Simulation summary

| formula | space group | case | theory | result | measured |
|---|---|---|---|---|---|
| Sr2Ca2As2O | Cmm2 | +1% biaxial strain in the (100) plane | r²SCAN | length of lattice vector a 6.601 Å; cell length b 16.07 Å; lattice constant c 6.748 Å; density 3.910 g/cm3; average nearest-neighbour interatomic distance 2.670 Å; shortest center-to-vertex distance in the Sr coordination polyhedron 2.427 Å | - |
| pyrophanite (manganese titanate) | R-3, No. 148 | - | PBE+U | length of lattice vector a 5.184 Å; lattice constant c 14.48 Å | a = 5.126 Å (ilmenite) |
| alpha-HgI2 | P42/nmc | +2.4% biaxial strain in the (001) plane | PBE+D3(BJ) | length of lattice vector a 4.517 Å; lattice constant c 11.91 Å; density 6.210 g/cm3; average nearest-neighbour interatomic distance 2.843 Å; shortest center-to-vertex distance in the I coordination polyhedron 2.843 Å; longest I bond length in the first coordination shell 2.843 Å | unstrained HgI2 (P42/nmc): a = 4.37, c = 12.443 Å; unstrained HgI2 (α (red, tetragonal), P42/nmc): density = 6.3 g/cm³ |
| In1 N2 Sc1 | C2/m, No. 12 | (001) in-plane biaxial strain of +3% | r²SCAN | length of lattice vector a 17.32 Å; cell length b 3.344 Å; lattice constant c 5.545 Å; density 6.218 g/cm3; average nearest-neighbour interatomic distance 2.249 Å; shortest center-to-vertex distance in the In coordination polyhedron 2.248 Å | - |
| 2H-CuGaO2 | P63/mmc | - | PBE | length of lattice vector a 3.022 Å; lattice constant c 11.57 Å; density 6.001 g/cm3; average nearest-neighbour interatomic distance 1.910 Å; shortest center-to-vertex distance in the Cu coordination polyhedron 1.873 Å; longest Cu bond length in the first coordination shell 1.873 Å | CuGaO2 (R-3m): density = 6.034 g/cm³ (X-ray) |
| Ca₂RuO₄ (dicalcium ruthenate) | Cmce, No. 64 | - | r²SCAN | length of lattice vector a 12.52 Å; cell length b 5.287 Å; lattice constant c 5.289 Å; density 4.654 g/cm3; average nearest-neighbour interatomic distance 2.069 Å | - |
| P1 Te3 Y4 | Pm-3m, No. 221 | - | PBE | length of lattice vector a 6.053 Å; density 5.760 g/cm3; average nearest-neighbour interatomic distance 3.027 Å | - |
| chalcopyrite CdGeP2 | I-42d | - | r²SCAN | length of lattice vector a 5.761 Å; lattice constant c 10.83 Å; density 4.564 g/cm3; average nearest-neighbour interatomic distance 2.393 Å | a = 5.741, c = 10.775 Å, density = 4.48 g/cm³ (chalcopyrite) |
| chalcopyrite cadmium tin arsenide | - | - | PBEsol | length of lattice vector a 6.111 Å; lattice constant c 12.01 Å; density 5.643 g/cm3; average nearest-neighbour interatomic distance 2.628 Å | a = 6.093, c = 11.936 Å (chalcopyrite, 300 K), density = 5.72 g/cm³ (chalcopyrite) |
| YCrO3 | Pnma | spins alternating (001) planes | PBE | length of lattice vector a 5.566 Å; cell length b 7.594 Å; lattice constant c 5.263 Å; density 5.640 g/cm3; average nearest-neighbour interatomic distance 2.045 Å | YCrO3 (Pnma): density = 5.78 g/cm³; YCrO3 (orthorhombic perovskite, Pnma): a = 5.52, b = 7.53, c = 5.239 Å (300 K, Pnma setting, neutron powder diffraction, on the paper's own axes) |
| Mn1 O4 V1 | Cmcm, No. 63 | -1.5% strain applied along the [100] axis | LDA | length of lattice vector a 5.402 Å; cell length b 8.217 Å; lattice constant c 5.668 Å; density 4.484 g/cm3; average nearest-neighbour interatomic distance 1.738 Å; shortest center-to-vertex distance in the Mn coordination polyhedron 1.852 Å | - |
| C36 TiCo₂ | P6₃/mmc, No. 194 | +2% strain applied along the [0001] axis | PBEsol | length of lattice vector a 4.618 Å; lattice constant c 15.41 Å; density 7.734 g/cm3; average nearest-neighbour interatomic distance 2.436 Å; shortest center-to-vertex distance in the Ti coordination polyhedron 2.701 Å; longest Ti bond length in the first coordination shell 2.885 Å | unstrained TiCo2 (MgNi2 type (C36), P63/mmc): a = 4.729, c = 15.423 Å (X-ray diffraction) |